First-principles data

Formula; Space group; System; Functional; Remark; Highest-frequency Γ mode without LO–TO splitting [cm-1]; experiment
monoclinic Cu2HgTiSSe3; Cm; -; GGA-PBEsol; without LO-TO splitting; 393; -
rhombohedral ordered AlSb0.75As0.25; R-3m; -; PET-OMAD-S (machine-learned potential); without LO-TO splitting; 271; -
orthorhombic RbAgH2Cl4; I222; -; r2SCAN meta-GGA; "doubtful: two programs disagree under PBEsol; without LO-TO splitting"; 838; -
GaTe; R-3m; +1.5% uniaxial strain along [11-20], other dimensions held; rVV10; without LO-TO splitting; 263; unstrained GaTe (monoclinic layered, C2/m): highest zone-centre phonon = 280 cm⁻¹ (300 K, Raman spectroscopy)
YGaV2O8; I-4; on the lattice of YScV2O8; GGA-PBEsol; without LO-TO splitting; 799; -
monoclinic In2GaAlP3As; Cm; lattice parameters set to In2GaAlP3Sb values; GGA-PBEsol; without LO-TO splitting; 363; -
Ti2CuGe; P4/mmm; on the lattice of Ti2CuSn; HSE06 hybrid DFT; without LO-TO splitting; 282; -
rhombohedral palladium lead fluoride (PdPbF6); R-3; (0001) in-plane biaxial strain of +2%, no out-of-plane cell relaxation; r2SCAN meta-GGA; without LO-TO splitting; 552; -
NiCo2Sn2; P-6m2; -; HSE12; "not the ground state; doubtful: the run may have ended in a false, metastable or unconverged electronic or spin state; without LO-TO splitting"; 250; -
orthorhombic Ba-Tl compound BaTl2; Imma; -; HSE06 hybrid DFT; without LO-TO splitting; 101; -
rhombohedral CdAlSbTe; R3m; -; GGA-PBEsol; without LO-TO splitting; 300; -
LuCoZn; Imma; -; PET-OMat-S (machine-learned potential); without LO-TO splitting; 268; -